TaMoNiAl (No. 216) by EAM (force field) => volume per atom 15.7 Å³ per atom
Ba2Sb2O5 (No. 14) by r2SCAN meta-GGA => volume per atom 18.0 Å³ per atom
Y6InBiO2 (Fm-3m), +0.5% uniaxial strain along [110] by r2SCAN meta-GGA => volume per atom 22.0 Å³ per atom
Au2In3 (No. 164) by MS-PBEl => volume per atom 22.9 Å³ per atom
AlB2-type YB2 by DFT (PBEsol) => volume per atom 11.8 Å³ per atom [observed: volume = 11.98 Å³/atom (diffraction)]
SrTiPt2In (I-4m2) by vdW-DF3-opt1 => volume per atom 21.3 Å³ per atom
HfOI2 (No. 8) by HSE06+D3(BJ) => volume per atom 22.7 Å³ per atom
Sn2OBr2 (No. 12) by rVV10 => volume per atom 30.5 Å³ per atom
Ag2InGaO4 (No. 166), 2:2 superlattice by r2SCAN meta-GGA => volume per atom 13.3 Å³ per atom
InGaPSb (No. 156) by DFT (PBEsol) => volume per atom 26.9 Å³ per atom
Y2LiSi2 (No. 127) by HSE06 hybrid DFT => volume per atom 21.3 Å³ per atom
Ba2CuIrGe6 (No. 38) by HSE06 hybrid DFT => volume per atom 21.3 Å³ per atom